Compound & Space group & lab value & Method & Atomic volume [Å^3/atom] \\
\hline
Sr5Al9 & R-3m & volume 25.47 Å³/atom (diffraction) & DFT-r2SCAN & 25.2 \\
HoBr3 & C2/m & - & r2SCAN+rVV10 & 33.8 \\
ZnTiNb2O8 & P2 & - & r2SCAN+rVV10 & 10.9 \\
Mn4Co8GaSi3 & R-3m & - & DFT-r2SCAN & 11.0 \\
cubic GaLaO3 & - & GaLaO3 (Pnma): volume 11.74 Å³/atom (diffraction) & DFT-HSE06 & 11.6 \\
Li2HfSe3 (lithium hafnium selenide) & C2/m & - & r2SCAN+rVV10 & 20.2 \\
Nb2CS MAX phase & P63/mmc & - & DFT-r2SCAN & 13.8 \\
Ba4BiOSb & I4mm & - & r2SCAN+rVV10 & 36.6 \\
ZrFe4As2 (zirconium iron arsenide) & Pnnm & - & DFT-r2SCAN & 14.1 \\
ordered Hg0.75Zn0.25S & P-43m & - & DFT-r2SCAN & 24.2 \\
InNbO3 & Fd-3m & - & DFT-r2SCAN & 14.8 \\
NdCBr & C2/m & - & vdW-DF-cx & 23.6 \\
LuO3V perovskite & - & - & r2SCAN+U & 10.9 \\
SrLaTe2 (strontium lanthanum telluride) & P-3m1 & - & DFT-r2SCAN & 35.8 \\
FeCoBe2 & P4/mmm & - & DFT-r2SCAN & 9.0 \\
H6K2O6Pb & R-3 & - & r2SCAN+rVV10 & 10.6 \\
GeMn3N & I4/mcm & - & DFT-r2SCAN & 12.5 \\
Al2FeO4 spinel & - & volume 9.69 Å³/atom (diffraction) & DFT-r2SCAN & 9.6 \\
LaAg2GaGe (lanthanum silver gallium germanide) & P4/nmm & - & DFT-r2SCAN & 21.1 \\
Ca4Mo3O10 (calcium molybdenum oxide) & I4/mmm & - & DFT-r2SCAN & 12.6 \\
Pr5Sn3 & P63/mcm & - & DFT-r2SCAN & 33.0 \\
Hf3AlN (hafnium aluminum nitride) & Cmcm & - & DFT-r2SCAN & 16.6 \\
B2 CoSi & - & - & DFT-r2SCAN & 10.6 \\
NiSnF6 (nickel tin fluoride) & R-3 & volume 13.18 Å³/atom (diffraction) & r2SCAN+U & 12.9 \\
MnO9P3 & Cc & MnO9P3 (Pccn): volume 12.66 Å³/atom (diffraction) & r2SCAN+U & 12.2 \\
rutile-type O2Os & - & volume 10.75 Å³/atom (diffraction) & DFT-r2SCAN & 10.6 \\
cubic Li2S & - & volume 15.62 Å³/atom (diffraction) & r2SCAN+rVV10 & 15.2 \\
Co3GaSn5 intermetallic & C2/m & - & DFT-r2SCAN & 20.6 \\
D023 InPd3 & - & - & DFT-r2SCAN & 16.0 \\
KS2Sb & C2/c & - & DFT-r2SCAN & 29.9 \\
α-cristobalite GaO4P & - & volume 13.89 Å³/atom (diffraction) & DFT-r2SCAN & 14.0 \\
BaMgFe4O7 & Cc & - & r2SCAN+U & 12.9 \\